HfZr3O8 in C2/m; HSE03; calculated minimum vertical band gap: 4.963 eV
LaGaO3 in Imma; HSEsol; calculated minimum vertical band gap: 5.292 eV; vs experiment: LaGaO3 (orthorhombic perovskite, Pnma): band gap = 4.4 eV
GeSi11 in Cm, +1.2% biaxial strain in the (001) plane; r²SCAN; calculated minimum vertical band gap: 1.131 eV
MgZnO2 in P3m1, +2.4% biaxial strain in the (0001) plane; GLLB-SC; calculated minimum vertical band gap: 3.816 eV; vs experiment: MgZnO2 (alloy, P63mc): band gap = 4.5 eV (film)
table salt; GLLB-SC; calculated minimum vertical band gap: 9.538 eV; vs experiment: band gap = 9.0 eV (approximate, optical absorption)
wurtzite boron nitride; GW (G0W0 from PBE); calculated minimum vertical band gap: 10.16 eV; vs experiment: BN (hexagonal (h-BN), P63/mmc): smallest direct gap = 6.45 eV (film, doped, 300 K, photocurrent excitation spectroscopy)
WMoSe4, two-dimensional crystal, +2% biaxial strain in its plane; HSE03; calculated minimum vertical band gap: 1.727 eV
diarsenic trisulfide, two-dimensional crystal, +1% uniaxial strain in its plane, at right angles to a shortest lattice vector; HSE06@PBE; calculated minimum vertical band gap: 3.057 eV
HfZrSiGeO8 in I-4m2, +1.2% biaxial strain in the (001) plane; HSE06@PBE; calculated minimum vertical band gap: 6.528 eV
ScInN2 in Cm, -3.6% uniaxial strain along [100], other dimensions held; PBEsol; calculated minimum vertical band gap: 0.921 eV
MgSnO2 in P4mm; PBE0@PBE; calculated minimum vertical band gap: 3.445 eV
BaSrZr2O6 in Amm2; HSE06@PBE; calculated minimum vertical band gap: 5.472 eV
Li7AgO4 in P-43m, on the lattice of NaLi7O4; GW (G0W0 from PBEsol); calculated minimum vertical band gap: 4.473 eV
Ba2TiZrO6 in P4/mmm, at 12 GPa; HSE03; calculated minimum vertical band gap: 3.238 eV
KNaGa2Te4 in I422; r²SCAN; calculated minimum vertical band gap: 0.985 eV
Na2Zn2CSe in P4mm, +3% uniaxial strain along [110]; HSE06@PBE; calculated minimum vertical band gap: 1.225 eV
AlB3N4 in P3m1, +2% biaxial strain in the (11-20) plane; HSE06; calculated minimum vertical band gap: 5.960 eV
wurtzite gallium(III) arsenide in P63mc, -2% biaxial strain in the (10-10) plane; PBE; calculated minimum vertical band gap: 0.290 eV; vs experiment: unstrained GaAs (F-43m): band gap = 1.42 eV (300 K)
WMoTe4 in P-6m2, +0.8% biaxial strain in the (0001) plane; HSE06@PBE; calculated minimum vertical band gap: 1.371 eV
cubic cesium lead trifluoride, +0.75% biaxial strain in the (001) plane; LDA; calculated minimum vertical band gap: 2.576 eV
CuAgBr2 in P-4m2; GW (G0W0 from PBE); calculated minimum vertical band gap: 1.069 eV
Cd3Be3SSe5 in P3m1, -1.5% biaxial strain in the (0001) plane; r²SCAN; calculated minimum vertical band gap: 1.233 eV
Zn2SeTe in P3m1; PBE0; calculated minimum vertical band gap: 1.806 eV; vs experiment: ZnSe0.5Te0.5 (alloy, F-43m): band gap = 2.12 eV
wurtzite magnesium telluride in P63mc, +1.2% biaxial strain in the (0001) plane; WC; calculated minimum vertical band gap: 2.238 eV; vs experiment: unstrained MgTe (β, wurtzite, P63mc): band gap = 3.49 eV (direct)